K2AgAuS2 in #12 was studied in r2SCANh, where its ion-clamped dielectric constant equals 4.17, its frequency of the softest optical mode at the Brillouin-zone center equals 57 1/cm and its highest zone-centre vibrational frequency including the LO shift equals 352 1/cm.
Within B3LYP, GeO2 in #15 is found to have an ion-clamped dielectric constant of 2.88, a frequency of the softest optical mode at the Brillouin-zone center of 65 1/cm and a highest zone-centre vibrational frequency including the LO shift of 1073 1/cm. In experiments on GeO2 (P42/mnm), the electronic permittivity is 4.4 (along c).
Within r2SCAN0, HoLuF6 in #225 is found to have an ion-clamped dielectric constant of 1.83, a frequency of the softest optical mode at the Brillouin-zone center of 27 1/cm and a highest zone-centre vibrational frequency including the LO shift of 621 1/cm.
GeSi2Se6 in C2/c was studied in HSEsol, where its ion-clamped dielectric constant equals 6.44, its frequency of the softest optical mode at the Brillouin-zone center equals 33 1/cm and its highest zone-centre vibrational frequency including the LO shift equals 488 1/cm.
Y2W3O12 in #15 was studied in r2SCAN0, where its ion-clamped dielectric constant equals 2.94, its frequency of the softest optical mode at the Brillouin-zone center equals -25 1/cm and its highest zone-centre vibrational frequency including the LO shift equals 1046 1/cm.
Within hybrid DFT (HSE06), Ba8HfTi7O24 in #107 is found to have an ion-clamped dielectric constant of 4.85, a frequency of the softest optical mode at the Brillouin-zone center of -180 1/cm and a highest zone-centre vibrational frequency including the LO shift of 824 1/cm.
KSrIrWO6 in #216 was studied in r2SCAN+U, where its ion-clamped dielectric constant equals 7.30, its min. optical phonon freq. equals 48 1/cm, its highest zone-centre vibrational frequency including the LO shift equals 870 1/cm, its largest principal refractive index equals 2.70 and its largest principal component of the Born dynamical charge on tungsten equals 10.47 e.
B2P2O7F2 in P3 was studied in DFT (r2SCAN), where its ion-clamped dielectric constant equals 2.34, its frequency of the softest optical mode at the Brillouin-zone center equals 125 1/cm and its highest zone-centre vibrational frequency including the LO shift equals 1358 1/cm.
Ba3GeO in #176 was studied in HSEsol, where its ion-clamped dielectric constant equals 11.85, its frequency of the softest optical mode at the Brillouin-zone center equals 56 1/cm, its highest zone-centre vibrational frequency including the LO shift equals 376 1/cm and its average frequency of the IR-active modes equals 82 1/cm.
Within r2SCANh, Cs2RbHf3Ge3SbO16 in Cmc21 is found to have an ion-clamped dielectric constant of 2.48, a frequency of the softest optical mode at the Brillouin-zone center of 25 1/cm and a highest zone-centre vibrational frequency including the LO shift of 885 1/cm.
Within DFT (r2SCAN), MgMoO4 in #216 is found to have an ion-clamped dielectric constant of 2.04, a frequency of the softest optical mode at the Brillouin-zone center of 40 1/cm and a highest zone-centre vibrational frequency including the LO shift of 1013 1/cm.
MgZnSiO4 in #62 was studied in DFT (r2SCAN), where its ion-clamped dielectric constant equals 3.04, its frequency of the softest optical mode at the Brillouin-zone center equals 58 1/cm and its highest zone-centre vibrational frequency including the LO shift equals 1054 1/cm.
Within r2SCAN+U, W2O3(PO4)2 in #166 is found to have an ion-clamped dielectric constant of 4.93, a min. optical phonon freq. of 32 1/cm, a highest zone-centre vibrational frequency including the LO shift of 1352 1/cm, a largest principal refractive index of 2.29 and a largest principal component of the Born dynamical charge on tungsten of 10.57 e.
MgAl2GeAs4 in #82 was studied in r2SCANh, where its ion-clamped dielectric constant equals 8.89, its frequency of the softest optical mode at the Brillouin-zone center equals 90 1/cm and its highest zone-centre vibrational frequency including the LO shift equals 379 1/cm.
Within HSE06, on the structure from r2SCAN+U, Gd2CuTiO6 in #11 is found to have an ion-clamped dielectric constant of 4.85.
alpha-LiAlO2 was studied in DFT (r2SCAN), where its ion-clamped dielectric constant equals 2.91, its frequency of the softest optical mode at the Brillouin-zone center equals 258 1/cm and its highest zone-centre vibrational frequency including the LO shift equals 857 1/cm.
Within PBEsol+U, NaFe3(SO4)2(OH)6 in #5 is found to have an ion-clamped dielectric constant of 3.83, a frequency of the softest optical mode at the Brillouin-zone center of 44 1/cm, a highest zone-centre vibrational frequency including the LO shift of 3405 1/cm and an average frequency of the IR-active modes of 68 1/cm.
Zn4TiMo6N12 in P312 was studied in r2SCANh, where its ion-clamped dielectric constant equals 13.56, its frequency of the softest optical mode at the Brillouin-zone center equals 63 1/cm and its highest zone-centre vibrational frequency including the LO shift equals 766 1/cm.
Ba3Be4Si4B4O21 in #7 was studied in DFT (r2SCAN), where its ion-clamped dielectric constant equals 2.99, its frequency of the softest optical mode at the Brillouin-zone center equals 67 1/cm, its highest zone-centre vibrational frequency including the LO shift equals 1218 1/cm and its average frequency of the IR-active modes equals 143 1/cm.
CsRbHfWB2O9 in #9 was studied in DFT (r2SCAN), where its ion-clamped dielectric constant equals 2.60, its frequency of the softest optical mode at the Brillouin-zone center equals 12 1/cm and its highest zone-centre vibrational frequency including the LO shift equals 1434 1/cm.
Within r2SCANh, Bi2BeO4 in #70 is found to have an ion-clamped dielectric constant of 5.71, a frequency of the softest optical mode at the Brillouin-zone center of -123 1/cm and a highest zone-centre vibrational frequency including the LO shift of 853 1/cm.
Within r2SCAN0, Rb4Re2O9 in #4 is found to have an ion-clamped dielectric constant of 2.47, a frequency of the softest optical mode at the Brillouin-zone center of 8 1/cm and a highest zone-centre vibrational frequency including the LO shift of 979 1/cm.
Within DFT (r2SCAN), CaAlO(BO3) in C2/c is found to have an ion-clamped dielectric constant of 2.55, a frequency of the softest optical mode at the Brillouin-zone center of 82 1/cm and a highest zone-centre vibrational frequency including the LO shift of 1392 1/cm.
Zn4BeS5 in I-4m2 was studied in hybrid DFT (HSE06), where its ion-clamped dielectric constant equals 5.10, its frequency of the softest optical mode at the Brillouin-zone center equals 73 1/cm and its highest zone-centre vibrational frequency including the LO shift equals 583 1/cm.